Formula  Symmetry  Case  Method  Remark  Result  experiment
SrYPd2  Pm  -  MS0  -  average DOS within approximately ±0.4 eV of the Fermi level 0.505 states/eV per atom  -
KAg2SbSe4(100) surface  I-42m  17.5 Å thick film  DFT-PBEsol  -  valence band maximum below the vacuum level 4.58 eV  -
TaMoTe4  Pmn2_1  2D sheet, 2 monolayers  HSE06+D3(BJ)  -  average DOS within approximately ±0.2 eV of the Fermi level 0.338 states/eV per atom  -
HfPt9Zn2  P4/mmm  Pd substituting for Pt (site 3 of 4), 1 in 18  vdW-DF2  -  ΔE_sub 0.02 eV  -
Zr2MnRh  -  (110) slab, ca. 11 Å thick, outermost manganese exchanged for nickel  optB88-vdW  -  WF 3.58 eV  -
1T-platinum diselenide  P-3m1  -  rVV10  -  average DOS within approximately ±0.4 eV of the Fermi level 0.300 states/eV per atom  -
In2Ga2BAs5  I-4m2  -  DFT (r2SCAN)  -  mean atomic volume 22.9 Å³ per atom  -
SiGe  P1  neutral Va_Si center (site 1 of 7), Ge-rich environment, 28 atoms per supercell  DFT (LDA)  doubtful: it includes the strain energy of another functional's geometry  E_form 2.84 eV  -
Li2PtBr6  P-31m  -  r2SCAN+rVV10  -  direction-averaged hole mass mh (harmonic mean) 1.711 m₀  -
Ta4Nb3V  P4/mmm  neutral Va_Nb center (14-fold site), 32 atoms per supercell  optB88-vdW  -  average DOS within approximately ±0.4 eV of the Fermi level 1.404 states/eV per atom  -
HfSnPtS6  P312  -  r2SCAN+rVV10  doubtful  electron effective mass 1.01 m₀  -
Nb3WO6  P1  neutral Va_O center (site 1 of 2), 30 atoms per supercell  PBEsol+DMFT  doubtful: the cells may differ in a second way, such as a distortion that only some of them made, so their differences needn't come from the stated change  max. long-lived d moment (PM state) 0.220 Bohr magnetons; highest instantaneous on-site magnetic moment of the d electrons 1.586 Bohr magnetons  -
HfSnS4  P-3m1  neutral Va_S center (site 2 of 4), 36-atom simulation cell, with respect to the elemental phases  MS1  doubtful: it includes the strain energy of another functional's geometry  E_form 3.80 eV  -
Mo10Si5P  C2  -  DFT (LDA)  -  average DOS within approximately ±0.4 eV of the Fermi level 0.728 states/eV per atom  -
AgTlS(010) surface  Pnma  4.3 Å thick film  DFT-PBEsol  -  mean NN distance 2.548 Å; film thickness t from the outermost nuclear positions 3.751 Å; shortest interatomic distance d_min 2.390 Å  -
Mn3SnN  Cmcm  -  DFT (r2SCAN)  doubtful: it relaxed to a cell whose proportions differ from the given one's by over 8%  mean atomic volume 14.3 Å³ per atom  -
CaMnSb2(100) surface  P4/nmm  10.7 Å thick film  hybrid DFT (HSE06)  not the ground state; doubtful  WF 4.20 eV  -
zinc telluride (ZnTe)  -  Ir_Zn center, 1 in every 16 substituted  r2SCAN+rVV10  doubtful  computed widest band gap in the vicinity of the Fermi level 0.534 eV  undoped ZnTe (F-43m): band gap = 2.26 eV
In4GaTe5(010) surface  Immm  9.2 Å thick film  DFT-PBEsol  doubtful  average DOS within approximately ±0.2 eV of the Fermi level 0.344 states/eV per atom  -
BaLaBi(100) surface  I4/mmm  9.9 Å thick film  MACE-MPA-0 (machine-learned potential)  -  surface energy γ 0.49 J m-2  -
Hf3PtS8  P2/m  -  r2SCAN+D3(BJ)  -  avg. interlayer spacing 5.884 Å  -
YRuIn3  Pm-3m  -  SOGGA  -  average DOS within approximately ±0.4 eV of the Fermi level 0.454 states/eV per atom  -
FeZnSn2O6  R3  Co substituting for Fe, 1 in 4  r2SCAN+rVV10  doubtful: the cells may differ in a second way, such as a distortion that only some of them made, so their differences needn't come from the stated change  ΔE_sub -0.51 eV  -
TaNb3Ni4Pt4  Pmm2  -  DFT (r2SCAN)  -  computed band gap 0.00 eV  -
LaPd4Sn6  I-42m  (001) surface, 5.0 Å film  DFT (r2SCAN)  doubtful  average DOS within approximately ±0.2 eV of the Fermi level 0.558 states/eV per atom  -
MoFe2Al  Fm-3m  -  MGGAC  not the ground state; doubtful  average DOS within approximately ±0.2 eV of the Fermi level 1.008 states/eV per atom; Fermi-surface average of vF 2.608 10⁵ m/s; DOS spin polarization near EF -49.09 %; max. atomic spin moment ms 2.006 Bohr magnetons  -
LuIn8As9  Cm  closely spaced dopants  SCAN+rVV10  doubtful: it includes the strain energy of another functional's geometry  defect–defect interaction energy (negative if attractive) -0.043 eV  -
Au5Cu2(001) surface  C2/c  10.8 Å thick film  DFT (r2SCAN)  doubtful: the cells may differ in a second way, such as a distortion that only some of them made, so their differences needn't come from the stated change  surface energy γ 1.02 J m-2  -
MnSe  P4/nmm  -  DFT (LDA)  -  max. atomic spin moment ms 4.257 Bohr magnetons  -
Hf5NbFe4(101) surface  P4/mmm  9.2 Å thick film  N12  -  average DOS within approximately ±0.2 eV of the Fermi level 1.008 states/eV per atom; DOS spin polarization near EF -2.98 %; max. atomic spin moment ms 1.878 Bohr magnetons  -
NaZnCdInS4  Cm  -  MACE-MPA-0 (machine-learned potential)  -  polycrystalline transverse sound velocity 1.902 km s⁻¹; Debye characteristic temperature from elastic data 217.7 K  -
InAlGa2As2P2  Pm  -  DFT-PBEsol  -  mean atomic volume 22.7 Å³ per atom  -